According to optB86b-vdW, wurtzite lithium chloride has a computed direct gap Eg,dir of 5.984 eV. Experiment gives LiCl (NaCl structure, Fm-3m) a band gap of 9.5 eV (approximate value).
At the PBE0 level, silver diphosphide [#14] (shear strain of +4.5% between the [001] and [010] directions) shows a computed direct gap Eg,dir of 1.987 eV.
At the DFT (r2SCAN) level, a sheet of Sb2STe2 (-1.2% biaxial strain in its plane) shows a computed direct gap Eg,dir of 1.188 eV.
At the HSEsol level, stishovite (silicon(IV) oxide) [#136] shows a computed direct gap Eg,dir of 7.455 eV. In experiments on it, the optical gap is 8.75 eV (single crystal, 290 K, optical absorption threshold).